First-principles data

Cs2I6NaSc (space group Fm-3m) was studied in r²SCAN+rVV10, where its cell volume per atom equals 41.9 Å^3/atom. BaF6Pb2 (space group P3) was studied in HSEsol, where its cell volume per atom equals 16.0 Å^3/atom. Within r²SCANh, HfLu2O6Zn (space group Ibca) is found to have a cell volume per atom of 12.9 Å^3/atom. Cu2I3K (space group Cmcm) was studied in r²SCAN+rVV10, where its cell volume per atom equals 31.9 Å^3/atom. F3Ni (space group I41/a) was studied in r²SCAN+U, where its cell volume per atom equals 15.0 Å^3/atom. Br6Cs2LiTh (space group R-3m) was studied in r²SCAN+rVV10, where its cell volume per atom equals 34.7 Å^3/atom. B2CN2 (space group R3m) was studied in r²SCAN+rVV10, where its cell volume per atom equals 5.8 Å^3/atom. Within DFT (r2SCAN), BiYZr (space group I4/mmm) is found to have a cell volume per atom of 26.6 Å^3/atom. BaC2O5 (space group P2/c) was studied in DFT (r2SCAN), where its cell volume per atom equals 14.2 Å^3/atom. AuS2Tl (space group C2/c) was studied in DFT (r2SCAN), where its cell volume per atom equals 28.4 Å^3/atom. O9Rb2Sr2U2 (space group P-3m1) was studied in r²SCANh, where its cell volume per atom equals 16.9 Å^3/atom. Cl6LiRb2Sc (space group Fm-3m) was studied in DFT (r2SCAN), where its cell volume per atom equals 25.7 Å^3/atom. Within DFT (PBE), AlBa2LiSi2 (space group P-4m2) is found to have a cell volume per atom of 26.1 Å^3/atom. Within DFT (PBE), Ag (space group Fm-3m) is found to have a cell volume per atom of 17.9 Å^3/atom. In experiments on Ag (Fm-3m), the volume is 17.05 Å³/atom (293 K, diffraction). B4C4GdY (space group P4/m) was studied in DFT (r2SCAN), where its cell volume per atom equals 10.3 Å^3/atom. Rb5I3BrCl (space group R3m) was studied in r²SCAN+rVV10, where its cell volume per atom equals 43.9 Å^3/atom.